First-principles data

formula; symmetry; case; theory; result; experiment
SiC (silicon carbide); Cm; -; GGA-PBE; "cell length a 12.83 Å; lattice parameter b 2.632 Å; c-axis lattice parameter 8.683 Å; volumetric mass density 2.992 g/cm^3; average distance from each atom to its closest neighbor 1.750 Å; lattice parameter β (conventional cell) 130.6 deg"; SiC (α, P63mc): density 3190 kg/m³ (ceramic)
Ru2N; R-3m; -; r²SCAN; "cell length a 2.755 Å; c-axis lattice parameter 15.12 Å; volumetric mass density 10.84 g/cm^3; average distance from each atom to its closest neighbor 2.122 Å; minimum distance from Ru to its nearest neighbors 2.122 Å; largest Ru–ligand distance in the first coordination shell 2.122 Å"; -
CuPt-ordered In0.5Ga0.5As; -; -; GGA-PBEsol; "cell length a 4.156 Å; c-axis lattice parameter 20.42 Å; volumetric mass density 5.453 g/cm^3; average distance from each atom to its closest neighbor 2.500 Å; minimum distance from Ga to its nearest neighbors 2.447 Å; largest Ga–ligand distance in the first coordination shell 2.515 Å"; -
TiWAl; Fmm2; under uniaxial strain of -0.8% in the [010] direction; GGA-PBEsol; "cell length a 4.615 Å; lattice parameter b 13.85 Å; c-axis lattice parameter 8.775 Å; volumetric mass density 9.189 g/cm^3; average distance from each atom to its closest neighbor 2.670 Å; minimum distance from Ti to its nearest neighbors 2.675 Å"; -
ordered Ge0.25Si0.75O2; C2; (001) biaxial strain, ε = +2%; GGA-PBEsol; "cell length a 7.222 Å; lattice parameter b 7.214 Å; c-axis lattice parameter 6.983 Å; volumetric mass density 2.601 g/cm^3; average distance from each atom to its closest neighbor 1.644 Å; minimum distance from O to its nearest neighbors 1.629 Å"; -
Sn3Ge4Te7; C2/m; +3% biaxial strain in the (010) plane; r²SCAN; "cell length a 19.50 Å; lattice parameter b 4.279 Å; c-axis lattice parameter 10.99 Å; volumetric mass density 6.018 g/cm^3; average distance from each atom to its closest neighbor 2.993 Å; minimum distance from Ge to its nearest neighbors 2.868 Å"; -
BaY2MnO5; Immm; -; GGA-PBEsol; "cell length a 3.757 Å; lattice parameter b 5.740 Å; c-axis lattice parameter 11.42 Å; volumetric mass density 6.068 g/cm^3; average distance from each atom to its closest neighbor 2.206 Å"; -
SnSiGe8C2; Cm; (010) biaxial strain, ε = -1.6%; GGA-PBEsol; "cell length a 19.57 Å; lattice parameter b 3.833 Å; c-axis lattice parameter 6.474 Å; volumetric mass density 5.447 g/cm^3; average distance from each atom to its closest neighbor 2.192 Å; minimum distance from Si to its nearest neighbors 1.877 Å"; -
Pt3In3BC; Amm2; -; GGA-PBE; "cell length a 3.191 Å; lattice parameter b 6.773 Å; c-axis lattice parameter 15.95 Å; volumetric mass density 9.177 g/cm^3; average distance from each atom to its closest neighbor 2.358 Å"; -
LiOsO3 (lithium osmate); R-3c; -; GGA-PBE; "cell length a 5.147 Å; c-axis lattice parameter 13.22 Å; volumetric mass density 8.054 g/cm^3; average distance from each atom to its closest neighbor 1.926 Å; minimum distance from O to its nearest neighbors 1.917 Å; largest O–ligand distance in the first coordination shell 1.963 Å"; a = 5.07, c = 13.224 Å (centrosymmetric R-3c, 300 K, neutron diffraction)
ZnWO4; P2/c; -1.5% uniaxial strain along [100]; GGA-PBEsol; "cell length a 4.601 Å; lattice parameter b 5.751 Å; c-axis lattice parameter 4.946 Å; volumetric mass density 7.947 g/cm^3; average distance from each atom to its closest neighbor 1.879 Å; minimum distance from Zn to its nearest neighbors 2.031 Å"; "ZnWO4 (monoclinic wolframite, P2/c): a = 4.684, b = 5.71, c = 4.922 Å (powder, diffraction, on the paper's own axes); unstrained ZnWO4 (P2/c): density 7.8 g/cm³ (experimental density)"
W2Mo2Se7Te; Cm; -; r²SCAN+rVV10; "cell length a 27.23 Å; lattice parameter b 3.333 Å; c-axis lattice parameter 5.766 Å; volumetric mass density 8.048 g/cm^3; average distance from each atom to its closest neighbor 2.542 Å; lattice parameter β (conventional cell) 102.2 deg"; -
HfZrTiN3; Imm2; +0.8% uniaxial strain along [100]; r²SCAN; "cell length a 3.185 Å; lattice parameter b 4.462 Å; c-axis lattice parameter 9.445 Å; volumetric mass density 8.897 g/cm^3; average distance from each atom to its closest neighbor 2.211 Å; minimum distance from Zr to its nearest neighbors 2.231 Å"; -
Sn2CGe; P3m1; -; GGA-PBE; "cell length a 3.953 Å; c-axis lattice parameter 6.712 Å; volumetric mass density 5.887 g/cm^3; average distance from each atom to its closest neighbor 2.349 Å; minimum distance from Ge to its nearest neighbors 2.571 Å; largest Ge–ligand distance in the first coordination shell 2.688 Å"; -
Chevrel-phase LiMo6Se8; R-3; -; GGA-PBEsol; "cell length a 9.508 Å; c-axis lattice parameter 11.31 Å; volumetric mass density 6.833 g/cm^3; average distance from each atom to its closest neighbor 2.523 Å; minimum distance from Li to its nearest neighbors 2.512 Å; largest Li–ligand distance in the first coordination shell 2.512 Å"; -
B3NPAs; Cm; at a pressure of 10 GPa; GGA-PBEsol; "cell length a 15.67 Å; lattice parameter b 3.022 Å; c-axis lattice parameter 5.264 Å; volumetric mass density 4.301 g/cm^3; average distance from each atom to its closest neighbor 1.728 Å; minimum distance from As to its nearest neighbors 1.893 Å"; -